Computed values

| Crystal | Space group | Case | Theory | Remark | Result | observed |
|---|---|---|---|---|---|---|
| Sr2ScNbO6 | Fm-3m | - | BEEF-vdW | - | isotropic shear modulus μ (Hill approximation) 89.98 GPa; aggregate Young's modulus Y (VRH) 223.9 GPa; elastic stiffness constant C11 286.5 GPa; elastic stiffness constant C12 75.64 GPa; elastic stiffness constant C44 80.94 GPa | - |
| wurtzite BeTe | - | biaxially strained by +2.4% in the (0001) plane, cell otherwise fixed | hybrid DFT (HSE06) | - | calculated band-gap energy 2.95 eV | unstrained BeTe (F-43m): band gap 2.8 eV |
| TaTiSi | I4/mmm | - | PET-OMat-S (machine-learned potential) | - | lowest optical phonon frequency at Γ (imaginary shown as negative) 98.25 cm^-1 | - |
| Ag3H2F | I4/mmm | - | vdW-DF | - | V/N 14.4 Å3/atom | - |
| HfAlC2 | P4/mmm | - | DFT-LDA | - | V/N 11.0 Å3/atom | - |
| Zr2GaSb3 | P-4m2 | - | BLYP | - | calculated band-gap energy 0.00 eV | - |
| ZnInAlSe3Te | P1 | - | hybrid DFT (HSE06) | - | calculated band-gap energy 2.14 eV | - |
| Tl2SrPbBr6 | R3 | - | HSEsol | doubtful: it includes the strain energy of another functional's geometry | mixing enthalpy with respect to R3c TlPbBr3 and R3c TlSrBr3 4.273 meV per atom | - |
| In5Sn | Cmmm | - | hybrid DFT (HSE06) | - | V/N 26.8 Å3/atom | - |
| TiAuGa | F-43m | - | DFT (r2SCAN) | without LO-TO splitting | highest Γ-point phonon frequency 229 cm^-1 | - |
| YCuP | P-62m | on the lattice of YRuP | MS-PBEl | - | density of states N(E) averaged over approximately EF ± 0.2 eV 0.777 states/eV per atom | - |
| Nb3Mo2Rh | P4/mmm | - | PET-OMAD-S (machine-learned potential) | without LO-TO splitting | highest Γ-point phonon frequency 252 cm^-1 | - |
| Al3NP2 | P-4m2 | - | DFT (PBEsol) | - | bulk modulus B0 109 GPa | - |
| Cu4AlGaS6 | Cm | - | DFT-LDA | doubtful: it includes the strain energy of another functional's geometry | ΔHf -0.64 eV/atom | - |
| BiSb3Te6 | R3m | - | SCAN0 | - | calculated band-gap energy 0.97 eV | BiSb3Te6 (alloy, R-3m): band gap 0.17 eV (FTIR absorption edge) |
| Li2Na2HfTe4 | C222 | - | GW (G₀W₀@r2SCAN) | - | calculated lowest direct bandgap 4.828 eV | - |
| Sr3CeHg4 | Im-3m | - | DFT-LDA | - | density of states N(E) averaged over approximately EF ± 0.4 eV 1.721 states/eV per atom; spin polarization around the Fermi energy 51.35 %; maximum local spin moment 0.875 Bohr magnetons | - |
| K3NaN4F2 | Cm | - | hybrid DFT (HSE06) | - | V/N 17.4 Å3/atom | - |
| BN | P-6m2 | pressurized to 4.5 GPa | hybrid DFT (HSE06) | - | calculated lowest direct bandgap 5.701 eV | BN (hexagonal layered, P63/mmc): smallest direct gap 6.36 eV (film, 300 K, photocurrent excitation spectroscopy) |
| WS3 | Im-3 | - | PET-OMAD-S (machine-learned potential) | - | lowest optical phonon frequency at Γ (imaginary shown as negative) 36.34 cm^-1 | - |
| Na4AuBr3 | Cmmm | - | PET-OMAD-S (machine-learned potential) | - | isotropic shear modulus μ (Hill approximation) 10.66 GPa; aggregate Young's modulus Y (VRH) 27.08 GPa; polycrystalline Poisson's ratio ν (Hill average) 0.270; longitudinal acoustic velocity (polycrystalline average) 2.847 km/s; aggregate shear-wave velocity VS 1.598 km/s; Debye characteristic temperature from elastic data 178.1 K | - |
| MgSbAs | I2_12_12_1 | - | DFT (r2SCAN) | - | orientationally averaged effective hole mass (harmonic average) 0.314 m0; highest phonon frequency at q = 0 for the cell used in the calculation 269.7 cm^-1; mixing enthalpy with respect to I4122 MgAs2 and I4122 MgSb2 -1.622 meV per atom | - |
| MoTiSiGe3 | C2 | - | HSE12+SOC | - | density of states N(E) averaged over approximately EF ± 0.2 eV 0.217 states/eV per atom | - |
| γ''-NbNi3 | I4/mmm | under uniaxial strain of -1% in the [001] direction | DFT (PBEsol) | - | density of states N(E) averaged over approximately EF ± 0.2 eV 0.420 states/eV per atom; mean Fermi velocity ⟨vF⟩ 4.017 10⁵ m/s; strain energy 0.837 meV per atom; uniaxial stress σ (positive in tension) -2.164 GPa | - |